Simulation summary

MoCrBaTe4 (Pnma, No. 62); DFT-r2SCAN; mean atomic volume 29.5 Å³/atom
MgSc3H6 (R-3m, No. 166); DFT-r2SCAN; mean atomic volume 10.5 Å³/atom
Al17BeFe9 (P4/mmm, No. 123); DFT-r2SCAN; ΔHf -0.22 eV atom⁻¹
NbY2O5 (Pnma, No. 62); DFT-r2SCAN; largest local moment 0.38 μB; spontaneous magnetization 0.00 T; energetic preference for ferromagnetism over the lowest-lying alternative ordering -1 meV per magnetic atom
TiAlN (R3m, No. 160); DFT-r2SCAN (remark: the magnetic order is undecided); net magnetic moment μ 0.02 μB per atom
AlPO4 (P21/c, No. 14); DFT-r2SCAN; K0 84 GPa; vs measured: AlPO4 (phase not stated): bulk modulus = 36 GPa
Tc2LaLiO6 (R3, No. 146); DFT-HSE06; net magnetic moment μ 0.00 μB per atom
MgSe (P42/mmc); DFT-r2SCAN; ΔHf -1.23 eV atom⁻¹; vs measured: MgSe (NaCl type (B1), Fm-3m): formation enthalpy = -272 kJ/mol (298 K)
MoTaO (P4/mmm, No. 123); DFT-r2SCAN; ΔHf -0.81 eV atom⁻¹
CoBr2 (Pnnm, No. 58); r2SCAN+rVV10; mass per unit volume 5.23 g/cm3; energy relative to the most stable decomposition products 55 meV atom⁻¹; energy of cohesion 3.22 eV atom⁻¹; vs measured: CoBr2 (C6, P-3m1): density = 4.849 g/cm³; CoBr2 (P-3m1): cohesive energy = 3.1 eV per atom
NbLa2Sr2As5 (Pmc21, No. 26), nonmagnetic calculation; DFT-r2SCAN; mass per unit volume 5.29 g/cm3; energy of cohesion 4.59 eV atom⁻¹
CaZn2O3 (R-3m); DFT-r2SCAN; net magnetic moment μ 0.00 μB per atom
Ba2SrY2Cu2PtO10 (C2/m); G₀W₀@HSE06; smallest same-spin direct gap from G0W0 on top of HSE06 4.47 eV; exchange splitting of the conduction band minimum from G0W0 on top of HSE06 0.00 eV; bandgap from single-shot GW on top of HSE06 4.34 eV; exchange splitting of the valence band maximum from G0W0 on top of HSE06 0.00 eV
AlHfC (Pmma, No. 51); DFT-PBEsol; mass per unit volume 8.90 g/cm3; Fermi-level density of states 0.29 per eV per atom
L12 TiNi3 (Pm-3m); DFT-r2SCAN; K0 213 GPa
Bi2VTe5 (C2/m); r2SCAN+rVV10; mass per unit volume 7.16 g/cm3; energy relative to the most stable decomposition products 42 meV atom⁻¹; energy of cohesion 3.15 eV atom⁻¹
K4BN2Cl (Cmmm, No. 65); DFT-r2SCAN; net magnetic moment μ 0.00 μB per atom
ReFeF7 (C2/c, No. 15); HSE06+D3; mean atomic volume 15.9 Å³/atom
CuMg2InSe4 (I-42m); DFT-HSE06; theoretical electronic band gap 1.86 eV
La4O5 (R-3m, No. 166); DFT-r2SCAN; net magnetic moment μ 0.01 μB per atom
NaCl-type MgPo (110) surface; DFT-r2SCAN (remark: perhaps lowered by a distortion); surface energy σ 0.32 J/m²
Ga7Fe21O40 (C2, No. 5); r2SCAN+U; theoretical electronic band gap 0.76 eV
CsCl-type BaSe, compare: structure; RPBE; V0 (RPBE) 33.18 Å³/atom; RPBE enthalpy of formation ΔHf at 0 K -1.801 eV atom⁻¹; vs measured: BaSe (Fm-3m): volume = 35.94 Å³/atom (diffraction), formation enthalpy = -89 kcal/mol, or -1.93 eV/atom (298.15 K)
TaInF6 (R-3, No. 148); DFT-r2SCAN; mean atomic volume 16.3 Å³/atom